Formula  Space group  Case  Functional  Result  experimental value
AgAsCa  F-43m, cubic  -  M05-2X  calculated Eg 2.77 eV  -
ordered In0.25Ga0.25Al0.5As0.25P0.25Sb0.5  P1, triclinic  -  MACE-MPA-0 (machine-learned potential)  modulus of rigidity (Hill average) 26.94 GPa; E_VRH 69.87 GPa; highest zone-center phonon frequency of the computed cell 356.2 cm-1; excess enthalpy over a mechanical mixture of P2 InGaAl2P2Sb2 and P2 InGaAl2As2Sb2 -1.677 meV/atom; ν (Hill average) 0.296; estimated Vickers hardness (empirical correlation) 4.069 GPa  -
Au2PRbTe4  I222, orthorhombic  -  MACE-MPA-0 (machine-learned potential)  mean atomic volume 35.7 Å³ per atom  -
Sc8SiC5  I-4  -  DFT-PBEsol  bulk modulus B0 93 GPa  -
C2InKO6  R-3, rhombohedral  +0.8% (0001) biaxial strain  DFT-r2SCAN  ε(0) 6.9  -
SeO2  P212121  -  rev-vdW-DF2  mean atomic volume 14.5 Å³ per atom  SeO2 (P42/mbc): volume = 14.58 Å³/atom (139 K, diffraction)
wurtzite beryllium selenide  -  applied [1-100]–[11-20] shear of +1.5%  evGW0@r²SCAN  calculated Eg 4.49 eV  unstrained BeSe (F-43m): band gap = 4.0 eV
CNV2  Amm2, orthorhombic  constrained to the Ta2CN lattice  DFT-r2SCAN  nearest-neighbor distance averaged over all atoms 2.044 Å; mean first-shell distance at the V site 2.166 Å  -